[bond-order (force field)] ordered CdSe₀.₅Te₀.₅ [R3m], +3% (0001) biaxial strain: cell volume per atom = 31.8 Å^3/atom
[PET-OMat-S (machine-learned potential)] SrMg₂Bi₂ intermetallic [P3̄m1]: cell volume per atom = 32.9 Å^3/atom
[PBE+D3(BJ)] cadmium tin oxide CdSnO₂ [I4mm]: cell volume per atom = 18.9 Å^3/atom
[SevenNet-l3i5+D3(BJ) (machine-learned potential)] lithium tantalum niobium oxide Li₂TaNbO₆ [C2]: cell volume per atom = 11.9 Å^3/atom
[PBE] gamma-CuI, -1% (111) biaxial strain: cell volume per atom = 28.2 Å^3/atom [experiment: unstrained CuI (F-43m): volume 27.74 Å³/atom (diffraction)]
[SevenNet-0 (machine-learned potential)] sodium thallium zinc fluoride NaTlZn₂F₆ [Pmm2], at 5 GPa: cell volume per atom = 13.2 Å^3/atom
[PBE] NaI [Fm-3m], at 1 GPa: cell volume per atom = 32.8 Å^3/atom [experiment: NaI (Fm-3m) at ambient pressure: volume 33.90 Å³/atom (diffraction)]
[rigid-ion Morse (force field)] hexagonal GeO₂: cell volume per atom = 16.6 Å^3/atom [experiment: volume 13.54 Å³/atom (298 K, diffraction)]
[r2SCAN] Pt₃PdSiGe₃ [Pm], -1% (001) biaxial strain: cell volume per atom = 15.9 Å^3/atom
[PET-MAD-S 1.6 (machine-learned potential)] lutetium osmium boride LuOs₃B₂ [P6/mmm], -0.8% (101̄0) biaxial strain: cell volume per atom = 13.0 Å^3/atom [experiment: unstrained LuOs3B2 (P6/mmm): volume 13.16 Å³/atom (diffraction)]
[r2SCAN] TiMg₄SiO₈ [P3m1]: cell volume per atom = 10.8 Å^3/atom
[PBE] Ta₃HfC₂As₂ [P3m1]: cell volume per atom = 14.9 Å^3/atom